| Formula | Space group | Case | Theory | Remark | Result | measured |
|---|---|---|---|---|---|---|
| AlInP2 | P-4m2 | external pressure of 0.5 GPa | HSE06 hybrid DFT | - | calculated band gap 2.12 eV | Al0.5In0.5P (alloy, F-43m): smallest direct gap = 2.61 eV (film, 6e+17 carriers per cm³, p-type cladding layer in laser structure, photoreflectance) |
| ZnRh2Ta | P4/mmm | - | vdW-DF2 | - | elastic Debye temperature 240.3 K | - |
| L12 AlNi3 | - | biaxially strained by +1.6% in the (001) plane, cell otherwise fixed | MACE-MPA-0 (machine-learned potential) | - | lowest optical phonon at the zone centre (negative if imaginary) 167.2 cm⁻¹ | - |
| AgAu5 | P-62m | +1.5% [0001]/[11-20] shear strain | EAM (force field) | - | energy relative to the unstrained cell 0.278 meV/atom; shear stress 0.350 GPa | - |
| InSc3O | Pmmm | - | HSE06 hybrid DFT | doubtful: it includes the strain energy of another functional's geometry | formation energy -1.48 eV/atom | - |
| Hf2CP | P63/mmc | - | MACE-MPA-0 (machine-learned potential) | - | formation energy -1.16 eV/atom | - |
| Cu3Li | Pm-3m | - | mBEEF | - | density of states within about 0.2 eV of the Fermi level 0.331 states/eV per atom | - |
| MoCuO4-III | - | (010) in-plane biaxial strain of -1.5% | HSE06 hybrid DFT | not the ground state | volume 11.3 Å³/atom | unstrained MoCuO4 (P-1): volume = 11.13 Å³/atom (diffraction) |
| AlNiCoNb | F-43m | +2% [111] uniaxial strain | r2SCAN meta-GGA | - | lattice constant a 5.983 Å; density 7.368 g/cm³; mean distance to the nearest neighbour 2.574 Å; shortest distance from Ni to its first shell of neighbours 2.570 Å; longest distance from Ni to its first shell of neighbours 2.652 Å; mean transverse strain -0.477 % | - |
| Zn2AuAgZr2 | P-6m2 | external pressure of 5 GPa | WC | - | calculated band gap 0.00 eV | - |
| CuLiV4C2 | P-6m2 | - | r2SCAN meta-GGA | - | resistivity from phonons at 300 K (in the basal plane) 71.08 μΩ cm; resistivity from phonons at 300 K (along c) 76.19 μΩ cm; electron-phonon coupling constant λ 0.782; electrons' mean free path at 300 K 2.046 nm | - |
| Pt3YP | P4mm | - | MS-PBEl | - | calculated band gap 0.00 eV | - |
| MgBaO2 | Cmcm | - | r2SCAN meta-GGA | - | hole mass (harmonic mean over directions) 1.452 m_e; highest zone-centre vibration of the computed cell 688.5 cm⁻¹ | - |
| MgSrSe2 | R-3m | - | vdW-DF3-opt1 | - | lowest optical phonon at the zone centre (negative if imaginary) 117.4 cm⁻¹ | - |
| AgNiY2 | Amm2 | - | r2SCAN meta-GGA | - | formation energy -0.31 eV/atom | - |
| PtHfSe3Te | P3m1 | (0001) in-plane biaxial strain of -0.75% | LDA+SOC | - | density of states within about 0.2 eV of the Fermi level 0.241 states/eV per atom | - |
| CoNiAgIr | Pmm2 | +0.5% uniaxial strain along [010] | PBEsol+DMFT | - | calculated band gap 0.00 eV | - |
| AlRh2Ta | P4/mmm | - | r2SCAN meta-GGA | - | density of states within about 0.2 eV of the Fermi level 0.472 states/eV per atom; mean Fermi velocity 6.287 10⁵ m/s; shear modulus (Hill average) 116.3 GPa; Young's modulus (Hill average) 299.7 GPa; elastic constant C11 412.0 GPa; elastic constant C12 131.2 GPa | - |
| Heusler GaMnCo2 | - | - | DFT (PBEsol) | - | density of states within about 0.2 eV of the Fermi level 0.557 states/eV per atom; mean Fermi velocity 1.899 10⁵ m/s; spin polarisation near the Fermi level 75.41 %; largest spin moment on one atom 2.642 μB | ordered moment = 3 μB (L21, for Mn) |
| NbAl2KO6 | C2/m | - | r2SCAN meta-GGA | - | mean electron effective mass 1.90 m_e | - |
| CdCu2GeS2Se2 | Fmm2 | (001) in-plane biaxial strain of -1.2% | CAM-B3LYP | - | calculated band gap 3.91 eV | - |
| CdSrO2 | P4/mmm | - | MS-PBEl | - | density of states within about 0.2 eV of the Fermi level 0.092 states/eV per atom | - |
| In4P3Sb | R3m | - | PET-OMat-S (machine-learned potential) | - | lowest optical phonon at the zone centre (negative if imaginary) 23.63 cm⁻¹ | - |
| SnHg2SiAs4 | I-4 | biaxially strained by +2% in the (001) plane, cell otherwise fixed | r2SCAN meta-GGA | - | lowest optical phonon at the zone centre (negative if imaginary) 25.74 cm⁻¹ | - |